First-principles data

crystal & space group & system & theory & remark & result & experiment \\
\hline
VGe2As & R3m & - & rev-vdW-DF2 & - & density of states N(E) averaged over approximately EF ± 0.2 eV 0.642 states/eV per atom; mean Fermi velocity ⟨vF⟩ 2.780 10⁵ m/s & - \\
PdPt3Ge2Si2 & Pm & +2.4% biaxial (001) strain at constant perpendicular cell length & DFT (LDA) & - & density of states N(E) averaged over approximately EF ± 0.2 eV 0.276 states/eV per atom & - \\
FeB-type ZrSi & - & - & DFT (r2SCAN) & - & density of states N(E) averaged over approximately EF ± 0.2 eV 0.218 states/eV per atom & - \\
CsCl-type CoSi & Pm-3m & keeping the CoAl lattice & MS2 & - & density of states N(E) averaged over approximately EF ± 0.2 eV 0.150 states/eV per atom; mean Fermi velocity ⟨vF⟩ 8.728 10⁵ m/s; spin polarization near the Fermi level 43.61 %; largest single-site spin moment (m_max) 0.941 Bohr magnetons & - \\
GaBP2 & P-3m1 & - & DFT (r2SCAN) & - & density of states N(E) averaged over approximately EF ± 0.2 eV 0.280 states/eV per atom & - \\
InBi & P4/nmm & - & PBEsol+SOC & - & density of states N(E) averaged over approximately EF ± 0.2 eV 0.192 states/eV per atom; mean Fermi velocity ⟨vF⟩ 4.841 10⁵ m/s & - \\
Mn3Ni3AsP2 & P-6 & - & DFT-PBEsol & not the ground state & density of states N(E) averaged over approximately EF ± 0.2 eV 0.684 states/eV per atom; spin polarization near the Fermi level -46.40 %; largest single-site spin moment (m_max) 2.476 Bohr magnetons & - \\
TaWN2 & Imm2 & +1.5% biaxial strain in the (001) plane & DFT-PBE & - & density of states N(E) averaged over approximately EF ± 0.2 eV 0.367 states/eV per atom; mean Fermi velocity ⟨vF⟩ 5.219 10⁵ m/s; ΔE vs. the undeformed cell 10.98 meV per atom; mean biaxial stress (tension positive) 10.85 GPa & - \\
Hf2CoNiSi2 & R3m & uniaxially strained by +0.5% along [0001] & DFT-PBEsol & - & density of states N(E) averaged over approximately EF ± 0.2 eV 1.231 states/eV per atom; spin polarization near the Fermi level -19.65 %; largest single-site spin moment (m_max) 0.301 Bohr magnetons; ΔE vs. the undeformed cell 0.133 meV per atom; uniaxial stress (tension positive) 0.627 GPa & - \\
TiVSi4 & F222 & - & DFT (r2SCAN) & - & density of states N(E) averaged over approximately EF ± 0.2 eV 0.309 states/eV per atom & - \\
Hf2ZrCN2 & I4/mmm & -2.4% biaxial (001) strain at constant perpendicular cell length & revPBE & - & density of states N(E) averaged over approximately EF ± 0.2 eV 0.230 states/eV per atom & - \\
NbSiC2 & P3m1 & +2.4% biaxial strain in the (11-20) plane & DFT-PBE & - & density of states N(E) averaged over approximately EF ± 0.2 eV 0.275 states/eV per atom; ΔE vs. the undeformed cell 17.67 meV per atom; mean biaxial stress (tension positive) 9.386 GPa & - \\
PtSb4 & Ccce & keeping the PtPb4 lattice & MS2 & - & density of states N(E) averaged over approximately EF ± 0.2 eV 0.597 states/eV per atom & - \\
TiN & - & - & WC & - & density of states N(E) averaged over approximately EF ± 0.2 eV 0.405 states/eV per atom; mean Fermi velocity ⟨vF⟩ 7.300 10⁵ m/s & - \\
TaNbCN & P3m1 & uniaxial [0001] strain of +2.4%, laterally clamped & PW91 & - & density of states N(E) averaged over approximately EF ± 0.2 eV 0.541 states/eV per atom; mean Fermi velocity ⟨vF⟩ 3.613 10⁵ m/s & - \\
La2Pt3Pd3 & P-4m2 & (100) biaxial strain, ε = -1% & PW91 & doubtful & density of states N(E) averaged over approximately EF ± 0.2 eV 0.430 states/eV per atom & - \\
WF3 & R-3c & - & DFT-PBEsol & - & density of states N(E) averaged over approximately EF ± 0.2 eV 0.997 states/eV per atom & - \\
Ta2NbW2C5 & R-3m & P = 5 GPa & DFT-PBE & - & density of states N(E) averaged over approximately EF ± 0.2 eV 0.327 states/eV per atom & - \\
YNiPb3 & Cmmm & - & LAK & - & density of states N(E) averaged over approximately EF ± 0.2 eV 0.492 states/eV per atom & - \\
Ni2In3 & P-3m1 & P = 9 GPa & DFT (r2SCAN) & - & density of states N(E) averaged over approximately EF ± 0.2 eV 0.283 states/eV per atom & - \\
ZrTiAs2Br2 & - & sheet & DFT-PBEsol & doubtful & density of states N(E) averaged over approximately EF ± 0.2 eV 0.352 states/eV per atom & - \\
ordered Hf0.5Zr0.5C & R-3m & +3.6% shear deformation between [0001] and [1-100] & DFT-PBEsol & - & density of states N(E) averaged over approximately EF ± 0.2 eV 0.144 states/eV per atom; ΔE vs. the undeformed cell 9.660 meV per atom; shear stress 6.838 GPa & - \\
MoWP2Cl2 & P-6m2 & - & PBE+D3(BJ) & - & density of states N(E) averaged over approximately EF ± 0.2 eV 0.741 states/eV per atom & - \\
γ′-Ni3Al & Pm-3m & +1.6% uniaxial strain along [001] & DFT-PBE & - & density of states N(E) averaged over approximately EF ± 0.2 eV 0.886 states/eV per atom; mean Fermi velocity ⟨vF⟩ 2.394 10⁵ m/s; spin polarization near the Fermi level -38.59 %; largest single-site spin moment (m_max) 0.245 Bohr magnetons & unstrained Ni3Al (cubic Cu3Au type (L1_2), Pm-3m): ordered moment = 0.075 μB (for Ni, magnetisation) \\